PET-OMAD-S (machine-learned potential) run on Al2Sc5N7 (C2/m, monoclinic) (remark: without LO-TO splitting) finished: highest optical phonon frequency at Γ = 700 cm⁻¹
r²SCAN+rVV10 run on PdCoFe2 (P4/mmm, tetragonal) finished: magnetization M = 1.98 μB per atom
MACE-MPA-0 (machine-learned potential) run on WTa7 (Im-3m, cubic) (remark: without LO-TO splitting) finished: highest optical phonon frequency at Γ = 158 cm⁻¹
GGA-PBEsol run on ordered MgS0.25Se0.25Te0.5 (P3m1, trigonal) finished: direction-averaged hole mass mh (harmonic mean) = 0.505 m₀
GGA-PBEsol run on ordered AlP0.5As0.5 (Ima2, orthorhombic) finished: density = 3.058 g/cm^3, mean nearest-neighbor separation = 2.397 Å, lattice constant a = 7.889 Å, b-axis lattice constant = 7.891 Å, unit-cell edge length c = 11.16 Å
PBEsol+D3 run on Bi2Te3 (bismuth(III) telluride) (R-3m, rhombohedral) finished: V/N = 32.4 A^3/atom [measured: volume 33.87 Å³/atom (diffraction)]
DFT-LDA run on WMoSSe3 (P3m1) (remark: doubtful: it includes the strain energy of another functional's geometry) finished: formation energy from the elements = -0.72 eV per atom
PBE+U run on double perovskite Ca2FeOsO6 (P21/c) finished: theoretical band gap on the k-point mesh, which may exceed the true gap (0 if below 0.1 eV) = 0.48 eV
EAM (force field) run on Cu2AgPd (P4/mmm, tetragonal), +1.5% equibiaxial strain in (001), other strain components zero finished: E(ε) − E(0) = 5.290 meV atom⁻¹, half-trace of the in-plane stress tensor (compression negative) = 3.869 GPa
RPBE run on ZrSiCSn, isolated sheet, fixed PbSiCSn cell (remark: doubtful) finished: WF = 4.10 eV
GGA-PBE run on Y2C2IBr, sheet, +1% uniaxial strain along a shortest lattice vector finished: resulting in-plane strain in the transverse direction = -0.110 %
PBE+D3(BJ) run on Al4Ga2As3Sb3 (Cm, monoclinic), +1.5% equibiaxial strain in (100), other strain components zero finished: average electron effective mass = 0.06 m₀